Simulation summary

compound	symmetry	case	measured	method	result
RaSrLaI7	C2/m, No. 12	-	-	DFT-HSE06	calculated E_g 3.41 eV
Fe3Ge2Sb	P6/mmm, No. 191	-	-	DFT-r2SCAN	ΔH_f 0.01 eV atom⁻¹
MnFeS2	P-4m2, No. 115	-	-	DFT-r2SCAN	volume per atom 20.1 Å3/atom
CaBiO2I	P21/m	-	-	r2SCAN+rVV10	ρ 5.98 g/cm^3; E_hull (compound itself excluded from the hull) 19 meV/atom; E_coh 4.41 eV atom⁻¹
LaMg4Cu	P-62m, No. 189	-	-	DFT-r2SCAN	net spin moment 0.00 μ_B/atom
A-type cerium(III) oxide	-	-	density 6.87 g/cm³ (La2O3 type, calculated from X-ray cell)	DFT-r2SCAN	ρ 6.93 g/cm^3; E_hull (compound itself excluded from the hull) 25 meV/atom; E_coh 6.92 eV atom⁻¹
palladium(II) chloride (PdCl2)	P2/m, No. 10	-	-	HSE06+D3	net spin moment 0.00 μ_B/atom
EuZrN2	Fd-3m, No. 227	-	-	DFT-r2SCAN	ΔH_f -1.71 eV atom⁻¹
KCo2Se2	I4/mmm, No. 139	-	-	DFT-r2SCAN	volume per atom 20.8 Å3/atom
Ac2Al2VO7Br	P4bm, No. 100	-	-	r2SCAN+U	largest site-resolved magnetic moment 1.47 μ_B; magnetic polarization J 0.00 T; magnetic energy difference ΔE = E_other − E_FM (lowest-energy other order) -3 meV per magnetic atom
MnP2O5F2	C2, No. 5	-	-	PBEsol+U+V (U and V by linear response)	maximum local magnetic moment (PBEsol+U+V) 4.10 μ_B
LiS·H2O	Immm, No. 71	-	-	DFT-r2SCAN	net spin moment 0.00 μ_B/atom
RbTaCl6	C2/c, No. 15	-	-	HSEsol	volume per atom 28.0 Å3/atom
SrMg3Pd2	P6/mmm, No. 191	-	-	DFT-r2SCAN	volume per atom 22.0 Å3/atom
Li2MnSiO4	P1	-	-	r2SCAN+U	largest site-resolved magnetic moment 4.05 μ_B; magnetic polarization J 0.00 T; magnetic energy difference ΔE = E_other − E_FM (lowest-energy other order) -34.3 meV per magnetic atom
LiCaSbO4	P2/c, No. 13	-	-	DFT-r2SCAN	calculated min. direct gap 3.62 eV
hexagonal barium zirconium selenide	P63/mmc, No. 194	-	-	DFT-PBE	ρ 5.34 g/cm^3; E_hull (compound itself excluded from the hull) 50 meV/atom; E_coh 4.81 eV atom⁻¹; density of states at the Fermi level 0.119 per eV per atom
AgHgF7	Imma, No. 74	-	-	DFT-PBE	ρ 4.19 g/cm^3; E_hull (compound itself excluded from the hull) -19 meV/atom; E_coh 2.16 eV atom⁻¹
Na2C2	I41/acd	-	-	DD-r2SCANH	bandgap difference (lowest direct − fundamental, DD-r2SCANH) 0.14 eV
bismuth tellurobromide (BiTeBr)	P3m1, No. 156	-	smallest direct gap 0.5 eV (295 K, absorption edge)	vdW-DF-cx	calculated min. direct gap 1.09 eV
Sr2NiIrO6	C2/m, No. 12	-	-	r2SCAN+U	ρ 7.12 g/cm^3; E_hull (compound itself excluded from the hull) -39 meV/atom
K2Pb2BiSb	P3m1, No. 156	-	-	DFT-HSE06	calculated E_g 0.52 eV
FeVSiO5	C2/c, No. 15	-	-	PBE+U	net spin moment 0.38 μ_B/atom
K3Mn2P2F	Imm2, No. 44	-	-	DFT-r2SCAN	calculated min. direct gap 0.58 eV
Mn2TiO2F4	P42nm, No. 102	-	-	r2SCAN+U	net spin moment 0.00 μ_B/atom
goethite (FeO(OH))	Pnma	-	volume 8.55 Å³/atom (298 K, diffraction)	DFT-PBE	volume per atom 8.8 Å3/atom
elpasolite Cs2LiYCl6	Fm-3m	-	band gap 7.5 eV (estimate from optical spectroscopy), density 3.31 g/cm³	PBE0	calculated min. direct gap 7.15 eV; ρ 3.26 g/cm^3
L21 Pd2ZrAl	-	compare: structure	-	BEEF-vdW	formation energy calculated with the BEEF-vdW functional -0.774 eV atom⁻¹; standard deviation σ_BEEF of the formation energy E_f 0.084 eV atom⁻¹; ensemble spread of the energy difference from the lower-energy structure in the trial report 51 meV/atom; ensemble probability of a negative energy relative to the trial's reported lower-energy structure 63 %
RhRuO4	Cmmm, No. 65	-	-	DFT-r2SCAN	net spin moment 0.00 μ_B/atom
Ca4MnO5	R-3m, No. 166	-	-	r2SCAN+U	ρ 3.73 g/cm^3
InGaO3 II	-	-	volume 11.42 Å³/atom (diffraction)	DFT-HSE06	volume per atom 11.5 Å3/atom
Bi2NiFeO6	P4mm	-	-	r2SCAN+U	ΔH_f -1.26 eV atom⁻¹